First-principles data

revPBE run on KOH in P21/c finished: atomic volume = 21.6 A^3/atom [experiment: volume = 14.04 Å³/atom (diffraction)]
PBE+D3 run on galenobismutite (PbBi2S4) finished: cell parameter a = 11.673 Å, b = 4.067 Å, lattice parameter c = 14.486 Å [experiment: a = 11.802, b = 4.076, c = 14.569 Å (diffraction, on the paper's own axes)]
vdW-DF2 run on Sc3CrO6 in R-3 finished: atomic volume = 12.0 A^3/atom
PBE+U run on monoclinic molybdenum(IV) oxide finished: site-resolved spin magnetic moment of Mo = 1.28 μ_B
HSE06 with spin-orbit coupling run on monazite-type strontium chromate(VI), based on the r2SCAN crystal structure finished: calculated minimum direct band gap = 4.31 eV
PET-OMat (a learned potential that was trained on PBE), at its own relaxed structure and not DFT's run on D024 TiPd3 finished: atomic volume = 15.1 A^3/atom [experiment: TiPd3 (Pm-3m): volume = 13.94 Å³/atom (diffraction)]
r²SCAN+rVV10 run on Ca3ZrSi2O9 in P21/c finished: formation energy = -3.45 eV per atom
r²SCAN0 run on B4 zinc monoxide finished: calculated energy band gap = 3.57 eV [experiment: band gap = 3.37 eV (wurtzite, bulk)]
vdW-DF3-opt2 run on half-Heusler HfCoSb in F-43m finished: atomic volume = 18.2 A^3/atom
PBE0 run on inverse spinel magnesium thioindate in Imma finished: bulk modulus = 76 GPa
vdW-DF2 run on Na2Ti2Sb2O in I4/mmm (remark: in its own antiferromagnetic order) finished: magnetic moment = 0.00 μB/atom
MS2 run on Heusler Ru2TiSn finished: formation energy = -0.78 eV per atom
AM05 run on SrAuSi3 in I4mm finished: atomic volume = 18.9 A^3/atom
B3LYP run on Sm2Ti2O5S2 in I4/mmm finished: atomic volume = 15.7 A^3/atom [experiment: volume = 15.22 Å³/atom (diffraction)]
revPBE run on orthorhombic LuFeO3 finished: site-resolved spin magnetic moment of Fe = 3.58 μ_B [experiment: LuFeO3 (P63cm): ordered moment = 2.84 μB (for Fe, 6 K, neutron diffraction)]
HSE06 run on distorted-rutile niobium(IV) oxide in I41/a finished: formation energy = -2.65 eV per atom [experiment: formation enthalpy = -795.3 kJ/mol (α, 298 K)]
r²SCAN+D4 run on NiAs-type nickel sulphide finished: shear modulus of a randomly oriented polycrystal = 52.7 GPa, E (polycrystalline average) = 138 GPa, Poisson's ratio (polycrystalline average) = 0.306, elastic stiffness coefficient c11 = 199 GPa, elastic stiffness coefficient c12 = 82.9 GPa, elastic stiffness coefficient c13 = 77.8 GPa
HSE06+D3 run on perovskite sodium magnesium trifluoride in Pnma finished: cell parameter a = 5.453 Å, b = 7.579 Å, lattice parameter c = 5.284 Å [experiment: a = 5.492, b = 7.674, c = 5.365 Å (diffraction, on the paper's own axes)]
r²SCANh run on Cs2CdGe3S8 in P212121 finished: cell parameter a = 7.487 Å, b = 13.032 Å, lattice parameter c = 17.179 Å [experiment: a = 7.419, b = 12.51, c = 17.084 Å (293 K, diffraction, on the paper's own axes)]
HSEsol run on monoclinic disilver telluride finished: formation energy = -0.14 eV per atom [experiment: formation enthalpy = -37.2 kJ/mol (298 K)]
AM05 run on frankdicksonite (barium difluoride) finished: cell parameter a = 6.178 Å [experiment: a = 6.2 Å (298 K)]
vdW-DF2 run on EuIr2Si2 in I4/mmm finished: atomic volume = 18.7 A^3/atom [experiment: volume = 16.78 Å³/atom (diffraction)]
HSE06 run on RTA in Pna21 finished: low-frequency dielectric constant = 15.6
LAK run on aluminium antimonide in F-43m finished: calculated minimum direct band gap = 1.86 eV [experiment: smallest direct gap = 2.3 eV (zincblende, 0 K, at zone centre)]